tetragonal Nb$_3$TiMo$_4$ [P4/mmm, #123] / MACE-MPA-0 (machine-learned potential) / compression modulus: 221 GPa
Ti3Zn [Pm-3n] / DFT-r2SCAN / DOS near E$_F$ (about ±0.2 eV): 0.963 states/eV per atom
tetragonal TiPtAl$_2$ [P4/mmm, #123] / DFT-r2SCAN / E$_{form}$: -0.8 eV atom⁻¹
monoclinic AgBa$_2$Br$_5$ [C2/c, #15], lattice fixed to that of AgPb$_2$Br$_5$ / DFT-PBEsol / theoretical lowest direct band-gap energy E$_{dir}$: 2.159 eV
monoclinic ZrNbW$_2$C$_2$ [Pm, #6] / r²SCAN+rVV10 / E$_{form}$: -0.4 eV atom⁻¹
orthorhombic YInO$_3$ [Pna2$_1$, #33], lattice fixed to that of BiInO$_3$ / SCAN+rVV10 / theoretical band gap: 2.7 eV; vs experiment: unstrained YInO3 (P63cm): band gap 3.8 eV (powder, diffuse reflectance edge)
monoclinic Mg$_2$ZnCd$_2$S$_2$Te$_3$ [Cm, #8] / r²SCAN+D3(BJ)-ATM (remark: doubtful: it includes the strain energy of another functional's geometry) / E$_{form}$: -0.9 eV atom⁻¹
monoclinic MgC$_2$ [C2/m, #12] / HSEsol / theoretical band gap: 3.6 eV
orthorhombic SO$_2$Cl$_2$ [Fdd2, #43] / r²SCAN+D3(BJ) / a: 10.09 Å / density ρ: 2.115 g/cm3 / average nearest-neighbour interatomic distance: 1.659 Å / shortest bond length from Cl to its first coordination sphere: 2.013 Å / d$_{max}$ from Cl to its first coordination shell: 2.013 Å
Cr2PtAu5 [I4/mmm] / OFR2 / DOS near E$_F$ (about ±0.2 eV): 0.497 states/eV per atom / DOS spin polarization near E$_F$: 61.00 % / largest on-site spin moment: 3.780 μB
monoclinic Be$_2$HgZnSe$_4$ [Cm, #8], shear strain of +3.6% between the [100] and [010] directions / DFT-PBEsol / strain energy per atom: 2.132 meV atom⁻¹ / τ: 0.905 GPa
TaAlCu4 [F-43m] / r²SCAN+rVV10 / E$_{form}$: 0.0 eV atom⁻¹